Simulation summary

Compound & Symmetry & System & Theory & Remark & Result & expt. \\
\hline
IrF$_{4}$ & Fdd2 & at 5 GPa & SCAN+rVV10 & - & highest spin moment of any atom 0.695 μ_B & - \\
MoNb$_{5}$Co$_{4}$Ni$_{2}$ & Imm2 & - & r²SCAN & - & magnetic moment per atom 0.4 μ_B/atom & - \\
InAl$_{2}$P$_{2}$As & P3m1 & - & GFN1-xTB (tight binding) & without LO-TO splitting & highest Γ-point phonon frequency 396 cm-1 & - \\
Ta5Se4 & I4/m & - & HSE & - & cell volume per atom 18 Å3/atom & - \\
MnMoAs2 & Pmn21 & spins parallel & GGA-PBEsol & - & computed E$_{g}$ 0.0 eV & - \\
Ba$_{5}$Ga & P4/mmm & - & TPSS & - & density of states within about 0.2 eV of the Fermi energy 1.485 states/eV per atom & - \\
Zr$_{3}$VAu$_{2}$ & Cm & - & r²SCAN & - & formation energy -0.3 eV/atom & - \\
AgCNS & C2/c & +4.5% shear strain between [100] and [010] & evGW0@r2SCAN & - & computed E$_{g}$ 3.9 eV & AgCNS (C2/c): band gap = 3.4 eV (powder, nanostructure, diffuse reflectance) \\
MgAl$_{2}$O$_{4}$ spinel & Fd$\bar{3}$m & under biaxial strain of -1% in the (110) plane & r²SCAN & - & harmonic mean of the directional hole effective masses 2.071 m0; E(ε) − E(0) 2.684 meV atom⁻¹; mean biaxial stress (tension positive) -4.324 GPa & - \\
NbMoWReSe$_{8}$ & Pmm2 & - & rVV10 & - & computed E$_{g}$ 0.0 eV & - \\
Ti$_{2}$BN & Cmcm & ε = +3% along [010], all other strain components zero & r²SCAN & - & mean nearest-neighbor separation 1.984 Å; smallest first-neighbour distance of titanium 2.052 Å; maximum first-shell Ti–neighbour separation r$_{max}$ 2.179 Å & - \\
K$_{2}$HgSiTe$_{4}$ & P4$_{2}$/mcm & P$\bar{4}$2m configuration, 0% heteroatomic pairs & PBEsol+D3(BJ) & doubtful: it includes the strain energy of another functional's geometry & formation energy -0.4 eV/atom & - \\